First-principles data

- CsCl-type RuZr: AM05 bulk modulus B_0 199 GPa
- BN (Fmm2, No. 42), +0.5% biaxial strain in the (010) plane: vdW-DF-cx mean atomic volume 8.8 Å^3/atom [lab value: unstrained BN (F-43m): volume 5.91 Å³/atom (diffraction)]
- D022 Ni₃Ta (I4/mmm, No. 139): LDA mean atomic volume 11.6 Å^3/atom [lab value: volume 12.26 Å³/atom (diffraction)]
- ordered AlAs₀.₅Sb₀.₅ (P4̄m2, No. 115), -2% biaxial strain in the (001) plane: GGA-PBEsol bulk modulus B_0 67 GPa
- zinc-blende BP (F-43m), -2.4% biaxial strain in the (001) plane: LDA computed energy gap 0.86 eV [lab value: unstrained BP (F-43m): band gap 2.1 eV]
- Ru, at 3 GPa: LDA mean atomic volume 12.9 Å^3/atom [lab value: Ru (P63/mmc) at ambient pressure: volume 13.57 Å³/atom (diffraction)]
- zinc-blende ZnSe (F-43m), +2% biaxial strain in the (110) plane: WC strain energy E_s 6.072 meV/atom, direction-averaged in-plane stress σ_ip (positive for tension) 2.369 GPa
- B2 AlRu: GGA-PBEsol bulk modulus B_0 221 GPa [lab value: bulk modulus 208 GPa (polycrystal, experimental column of Table 8)]
- rhombohedral AlLaO₃ (R3̄c, No. 167), at 4 GPa: PET-MAD-S 1.6 (machine-learned potential) mean atomic volume 10.6 Å^3/atom [lab value: AlLaO3 (R-3c) at ambient pressure: volume 10.85 Å³/atom (diffraction)]
- Rb₆TeSe₂ (Immm, No. 71): LDA computed energy gap 1.73 eV
- GeCoSi (F4̄3m, No. 216): PET-OMat-S (machine-learned potential) bulk modulus B_0 147 GPa
- hcp Zn (P63/mmc), at 10 GPa: MACE-MPA-0 (machine-learned potential) mean atomic volume 13.2 Å^3/atom [lab value: Zn (P63/mmc) at ambient pressure: volume 15.21 Å³/atom (diffraction)]
- PdMoSi₂ (P4/mmm, No. 123): GGA-PBEsol lowest ω_opt(Γ) (< 0 if imaginary) 50.29 cm^-1
- WN (P6₃/mmc, No. 194): GGA-PBEsol mean atomic volume 10.1 Å^3/atom [lab value: WN (P-6m2): volume 10.23 Å³/atom (diffraction)]
- BAl₂As₃ (P3m1, No. 156): PET-OMAD-S (machine-learned potential) elastic constant C44 38.48 GPa, VRH Poisson's ratio 0.268, empirically estimated Vickers hardness 6.543 GPa, polycrystalline P-wave velocity 5.815 km/s, isotropic aggregate V_S 3.274 km/s, θ_D from the mean sound velocity 400.7 K
- hexagonal VB₂: GGA-PBEsol crystallographic density D_x 5.241 g/cc, average nearest-neighbor distance ⟨d_NN⟩ 1.907 Å, a-axis length 2.981 Å, c-axis lattice parameter 2.986 Å, ⟨d⟩ from the V site to its 12 NNs 2.279 Å [lab value: density 5.05 g/cm³, a = 3.006, c = 3.056 Å]
- TaZrC₂ (P4/mmm, No. 123): PET-OMAD-S (machine-learned potential) mean atomic volume 11.7 Å^3/atom
- rock-salt LaS (Fm-3m), -1% biaxial strain in the (001) plane: PET-OMAD-S (machine-learned potential) mean atomic volume 24.3 Å^3/atom [lab value: unstrained LaS (Fm-3m): volume 24.24 Å³/atom (diffraction)]
- calcite-type ScBO₃, at 3 GPa: HSE computed E_g^dir 6.450 eV
- antiperovskite Sc3AlC (Pm-3m): LDA DOS within ~0.2 eV of E_F 0.250 states/eV per atom
- LiF, at 1.5 GPa: r²SCAN mean atomic volume 7.7 Å^3/atom [lab value: LiF (Fm-3m) at ambient pressure: volume 8.17 Å³/atom (diffraction)]
- ThCr2Si2-type Co₂LaSi₂: PET-OMAD-S (machine-learned potential) bulk modulus B_0 126 GPa
- Li2AuSn (F-43m), at 8 GPa: GGA-PBEsol (remark: without LO-TO splitting) highest optical phonon frequency at Γ 395 cm^-1
- B2 YAu (Pm3̄m, No. 221): r²SCAN mean atomic volume 23.1 Å^3/atom [lab value: volume 22.54 Å³/atom (diffraction)]